tetragonal Co$_{2}$RhPt (P4/mmm) / r2SCAN / atomic volume: 13.1 Å³ per atom
orthorhombic NbCoB$_{2}$ (Pnma) / r2SCAN / atomic volume: 9.6 Å³ per atom [experiment: volume = 9.72 Å³/atom (diffraction)]